{"formula": "Zn2SSe", "sg": "P-4m2, no. 115", "case": "-2.4% biaxial strain in the (001) plane, other dimensions held", "xc": "GGA-PBEsol", "frequency of the lowest Γ-point optical mode (negative values denote imaginary frequencies) [cm^-1]": 71.61, "mean clamped-ion dielectric constant": 6.663}
{"formula": "ScSbSe2Te", "sg": "R3m", "xc": "PBE+D3(BJ)", "a-axis lattice constant [Å]": 3.984, "c-axis lattice parameter [Å]": 28.62, "D_calc [g/cm3]": 5.728, "⟨d_NN⟩ [Å]": 2.791}
{"formula": "33R-SiC", "sg": "R3m, no. 160", "case": "+1.5% uniaxial strain along [11-20]", "xc": "r²SCAN", "strain energy per atom [meV per atom]": 3.477, "uniaxial stress σ (positive in tension) [GPa]": 7.209}
{"formula": "W3MoO12", "sg": "Cmmm", "xc": "GGA-PBE", "mean atomic volume [A^3/atom]": 14.0}
{"formula": "HfCl4", "sg": "P2/c, no. 13", "case": "-3% uniaxial strain along [001], other dimensions held", "xc": "HSE06@PBE", "calculated bandgap [eV]": 5.42}
{"formula": "Cs3AuTe", "sg": "P63/mmc, no. 194", "xc": "HSE06@PBE", "calculated direct gap E_g,dir [eV]": 2.716}
{"formula": "In2Ga3AlN6", "sg": "P3m1, no. 156", "xc": "GGA-PBEsol", "hole effective mass (harmonic mean over directions) [m_e]": 0.424, "arithmetic mean of the Voigt and Reuss shear moduli [GPa]": 80.15, "E_VRH [GPa]": 207.2, "c11 [GPa]": 278.9, "c12 [GPa]": 111.1}
{"formula": "ScInO3", "sg": "R3c, no. 161", "xc": "GGA-PBEsol", "electron effective mass m* [m_e]": 0.39}
{"formula": "In2GaAlSb4", "sg": "R3m", "case": "+1% biaxial strain in the (0001) plane", "xc": "GGA-PBEsol", "calculated bandgap [eV]": 0.00}
{"formula": "Fe3CoPtNi", "sg": "P4mm, no. 99", "case": "-1% biaxial strain in the (001) plane", "xc": "revPBE", "average DOS within approximately ±0.2 eV of the Fermi level [states/eV per atom]": 0.899, "electron spin polarization in an energy window around E_F [%]": -64.69, "largest local magnetic moment (spin contribution) [μ_B]": 2.777}
{"formula": "Mo3TlTe3", "sg": "P63/m, no. 176", "case": "+0.75% uniaxial strain along [11-20]", "xc": "GGA-PBEsol", "mean atomic volume [A^3/atom]": 25.0, "experiment": "unstrained Mo3TlTe3 (P63/m): volume = 25.20 Å³/atom (diffraction)"}
{"formula": "SnSi3O8", "sg": "P2/m, no. 10", "xc": "PBEsol+D3(BJ)", "electron effective mass m* [m_e]": 0.41}